Formula & Symmetry & Functional & Result & measured \\
\hline
lautite (CuAsS) & - & r2SCAN meta-GGA & magnetic moment per atom 0.00 μ_B/atom & - \\
AgUF6 & P42/m & r2SCAN meta-GGA & density 6.56 g/cc; energy above the lowest-energy combination of other phases -53 meV per atom; E$_{coh}$ 4.88 eV/atom & - \\
VTcOsP & I$\bar{4}$ & r2SCAN meta-GGA & incompressibility 286 GPa & - \\
NaNi$_{3}$O$_{4}$ & Immm & r²SCAN+U & density 5.85 g/cc; energy above the lowest-energy combination of other phases 23 meV per atom; D(E$_{F}$) 0.04 per eV per atom & - \\
scheelite-type lutetium orthoarsenate & - & r²SCANh & calculated minimum direct energy gap 5.73 eV; density 7.80 g/cc; energy above the lowest-energy combination of other phases 6 meV per atom & - \\
Ba2CoGeO6 & P21 & r²SCAN+U & formation energy from the elements -2.19 eV/atom & - \\
NaClO$_{4}$·H$_{2}$O & Pna2$_{1}$ & r²SCAN+rVV10 & V/N 11.9 Å^3/atom & NaH2ClO5 (C2/c): volume 12.36 Å³/atom (diffraction) \\
Ba$_{2}$Au(PO$_{4}$)$_{2}$ & C2/m & r2SCAN meta-GGA & magnetic moment per atom 0.00 μ_B/atom & - \\
TmRu$_{3}$B$_{2}$ & P6/mmm & DFT (PBE) & V/N 13.1 Å^3/atom & volume 12.97 Å³/atom (diffraction) \\
Fr$_2$IBr$_5$ & #11 & r²SCAN+rVV10 & V/N 40.6 Å^3/atom & - \\
Sr$_{2}$IrH$_{5}$ & I4mm & DFT (PBE) & magnetic moment per atom 0.00 μ_B/atom & - \\
ZrI$_{3}$ (zirconium(III) iodide) & Pmmn & HSE06 hybrid DFT & calculated minimum direct energy gap 0.98 eV & - \\
orthorhombic lanthanum yttriate & Pnma & r2SCAN meta-GGA & magnetic moment per atom 0.00 μ_B/atom & - \\
MnCrO$_{3}$ & Cc & r²SCAN+U & largest site-resolved magnetic moment 3.35 μB; magnetization 0.00 T; FM stabilisation energy against the most favourable competing order -23 meV per magnetic atom & - \\
FeB$_{2}$ (iron diboride) & Pnma & HSE06 hybrid DFT & calculated minimum direct energy gap 1.41 eV & - \\
MgTaO$_{2}$N & P$\bar{1}$ & HSE06 hybrid DFT & V/N 11.3 Å^3/atom & - \\